Computed values

- rock-salt ZrN: r2SCAN+rVV10 bulk elastic modulus 269 GPa; vs measured: bulk modulus 248 GPa